rhombohedral AgTaO3 in R3c was studied in r²SCAN, where its cell parameter a equals 5.522 Å and its length of lattice vector c equals 13.766 Å. Experiment gives AgTaO3 (R3c) a = 5.528, c = 13.716 Å (trigonal).
Within RPBE, Magnéli phase V4O7 is found to have a cell parameter a of 5.598 Å, a cell parameter along the b axis of 6.871 Å, a length of lattice vector c of 7.114 Å, a lattice angle α of 64.25 deg, an interaxial angle β of 70.44 deg and an interaxial angle gamma of 75.01 deg. Experimentally, it has a = 5.504 Å (four-circle X-ray diffraction, on the paper's own axes).
Ni2ZrAl in Fm-3m was studied in revPBE, where its cell parameter a equals 6.163 Å. In the lab, Ni2ZrAl (Fm-3m) shows a = 6.12 Å.
Within r2SCAN+D4, spinel MnFe2O4 in Fd-3m is found to have a cell parameter a of 8.456 Å. Measurements on it find a = 8.5 Å (spinel, bulk).
Tl3AsS4 in Pnma was studied in r2SCAN+D4, where its cell parameter a equals 8.972 Å, its cell parameter along the b axis equals 10.883 Å and its length of lattice vector c equals 9.178 Å. When it is measured, a = 8.894, b = 10.855, c = 9.079 Å (diffraction, on the paper's own axes).
MnAl2O4 spinel in Fd-3m was studied in HSE, where its cell parameter a equals 8.192 Å. In the lab, MnAl2O4 (Fd-3m) shows a = 8.21 Å (cubic normal spinel, 300 K, powder X-ray diffraction).
Within HSEsol, hexagonal CuS is found to have a cell parameter a of 3.760 Å and a length of lattice vector c of 16.188 Å. In the lab, CuS (P63/mmc) shows a = 3.794, c = 16.351 Å (covellite).
Within GGA-PBE, CsSmCdSe3 in Cmcm is found to have a cell parameter a of 4.366 Å, a cell parameter along the b axis of 16.359 Å and a length of lattice vector c of 11.353 Å. As measured, it has a = 4.3, b = 15.779, c = 11.201 Å (153 K, diffraction, on the paper's own axes).